defect chalcopyrite Ga2HgS4 (I-4), r2SCAN-optimized structure
functional: B3LYP
computed least direct gap: 2.92 eV
experiment: smallest direct gap = 2.84 eV

AlB2-type B2Y (P6/mmm)
functional: MS2
formation energy: -0.59 eV/atom

B2CaO8Si2 (Pnma)
functional: RPBE
remark: of the electrons alone, at long wavelengths
refractive index: 1.67
birefringence: 0.00666
experiment: refractive index = 1.633 (danburite, at 589 nm), size of the birefringence = 0.006 (danburite, single crystal, at 589 nm)

Sr4V2O4(Se2O5)(SeO3)4 (Fdd2)
functional: HSEsol
lattice constant a: 12.005 Å
lattice constant b: 25.305 Å
lattice constant c: 12.761 Å
experiment: a = 12.158, b = 25.161 Å (single crystal, 296 K, single-crystal X-ray diffraction, on the paper's own axes)

AsFe2 (P4/nmm)
functional: vdW-DF-cx
formation energy: -0.11 eV/atom

Fe2Ta (P6_3/mmc)
functional: BEEF-vdW
lattice constant a: 4.809 Å
lattice constant c: 7.931 Å
experiment: a = 4.827, c = 7.838 Å (C14, 298 K)

rock salt EuTe (Fm-3m)
functional: PBEsol
remark: without LO-TO splitting
highest zone-center phonon: 123 cm-1
experiment: EuTe (Fm-3m): highest zone-centre phonon = 109.5 cm⁻¹ (film, 5 K, far-infrared transmission)

Ba3O13V4 (C2/c)
functional: r2SCAN+rVV10
formation energy: -2.98 eV/atom